When Y2ScInN4 in I4/mmm (at 3 GPa) is calculated with DFT-PBEsol, the volume per atom is 13.0 Å^3/atom.
When r-BN in #160 (under biaxial strain of +2% in the (0001) plane) is calculated with DFT (LDA), the volume per atom is 8.8 Å^3/atom. Experimentally, unstrained BN (F-43m) has a volume of 5.91 Å³/atom (diffraction).
We ran PET-OMAD-S+D3(BJ) (machine-learned potential) on tetragonal Mg<sub>2</sub>SSe in #122 (under biaxial strain of -2% in the (001) plane) and found that its volume per atom is 23.2 Å^3/atom.
We ran rev-vdW-DF2 on orthorhombic Cu<sub>2</sub>ZnSnSe<sub>2</sub>S<sub>2</sub> in #35 and found that its volume per atom is 21.8 Å^3/atom.
We ran DFT-r2SCAN on triclinic Mg<sub>4</sub>Si<sub>3</sub>GeN<sub>8</sub> in #1 and found that its volume per atom is 10.9 Å^3/atom.
We ran DFT-r2SCAN on tetragonal Pd<sub>2</sub>Ni<sub>4</sub>ZnCd<sub>5</sub> in #139 and found that its volume per atom is 14.9 Å^3/atom.
We ran DFT-PBEsol on trigonal Ca<sub>2</sub>YS<sub>3</sub> in #164 and found that its volume per atom is 21.5 Å^3/atom.
We ran r2SCAN+SOC on monoclinic TaNbPt<sub>2</sub>Au<sub>8</sub> in #12 and found that its volume per atom is 17.0 Å^3/atom.
When rhombohedral GeSe<sub>2</sub> in #166 is calculated with rVV10, the volume per atom is 23.5 Å^3/atom.
When trigonal CdZn<sub>5</sub>S<sub>4</sub>Se<sub>2</sub> in #156 is calculated with Stillinger-Weber (force field), the volume per atom is 21.6 Å^3/atom.
When CuSc2O in R3m (+1.5% biaxial strain in the (0001) plane) is calculated with DFT-r2SCAN, the volume per atom is 14.8 Å^3/atom.
When orthorhombic La<sub>2</sub>InSi in #38 is calculated with DFT-r2SCAN, the volume per atom is 29.6 Å^3/atom.
When tetragonal Sr<sub>2</sub>Au<sub>2</sub>MgO<sub>2</sub>Se<sub>2</sub> in #139 is calculated with DFT-r2SCAN, the volume per atom is 18.4 Å^3/atom.
When rhombohedral GeSb<sub>2</sub>Se<sub>2</sub>Te<sub>2</sub> in #166 (under biaxial strain of -1% in the (10-10) plane) is calculated with PET-OMat-S (machine-learned potential), the volume per atom is 27.2 Å^3/atom.
We ran DFT (LDA) on orthorhombic Sc<sub>3</sub>Bi<sub>2</sub>Se in #71 and found that its volume per atom is 23.2 Å^3/atom.
When monoclinic AgBSe<sub>2</sub> in #12 is calculated with r2SCAN+D3(BJ), the volume per atom is 19.9 Å^3/atom.
We ran DFT-HSE06 on MgAl2B6 in P6/mmm and found that its volume per atom is 8.7 Å^3/atom.
When AuCuInGaSe4 in I-4 is calculated with DFT-PBEsol, the volume per atom is 24.1 Å^3/atom.
We ran GFN1-xTB (tight binding) on orthorhombic Sn<sub>2</sub>GeSi in #25 (uniaxial strain ε = -0.75% along [010]) and found that its volume per atom is 27.6 Å^3/atom.
We ran PET-OMat-S (machine-learned potential) on perovskite RbVF<sub>3</sub> and found that its volume per atom is 15.6 Å^3/atom. When it is measured, the volume is 14.63 Å³/atom (diffraction).
When tetragonal BaMgPF in #129 is calculated with rev-vdW-DF2, the volume per atom is 22.6 Å^3/atom.
When B-type Sc<sub>2</sub>O<sub>3</sub> (uniaxial strain ε = -0.75% along [001]) is calculated with DFT-PBEsol, the volume per atom is 10.9 Å^3/atom. In experiments on unstrained Sc2O3 (Ia-3), the volume is 11.89 Å³/atom (296 K, diffraction).
When SnZnS2 in R3m (+1.5% biaxial strain in the (0001) plane) is calculated with rev-vdW-DF2, the volume per atom is 25.1 Å^3/atom.
We ran optB88-vdW on orthorhombic ZrSnO<sub>4</sub> in #65 and found that its volume per atom is 12.8 Å^3/atom.
We ran HSEsol on orthorhombic TaMo<sub>5</sub> in #65 (under 5 GPa) and found that its volume per atom is 15.2 Å^3/atom.
We ran DFT-r2SCAN on tetragonal Lu<sub>2</sub>SiGeS<sub>2</sub> in #115 and found that its volume per atom is 19.3 Å^3/atom.
We ran DFT-PBEsol on cubic HfNb<sub>2</sub>O<sub>7</sub> in #205 (under 6 GPa) and found that its volume per atom is 15.4 Å^3/atom.
We ran DFT-PBEsol on defect chalcopyrite MnGa<sub>2</sub>S<sub>4</sub> (under biaxial strain of -3% in the (001) plane) and found that its volume per atom is 20.4 Å^3/atom. In the lab, unstrained MnGa2S4 (C2/c) shows a volume of 20.77 Å³/atom (diffraction).
When cubic LuSeCl in #216 is calculated with SevenNet-0+D3(BJ) (machine-learned potential), the volume per atom is 23.5 Å^3/atom.
When tetragonal Y<sub>2</sub>SiSe in #141 is calculated with DFT-r2SCAN, the volume per atom is 24.7 Å^3/atom.
We ran rSCAN on tetragonal MoAuAl in #107 and found that its volume per atom is 15.8 Å^3/atom.
We ran DFT-r2SCAN on orthorhombic Ga<sub>3</sub>AlPBi<sub>3</sub> in #25 and found that its volume per atom is 28.7 Å^3/atom.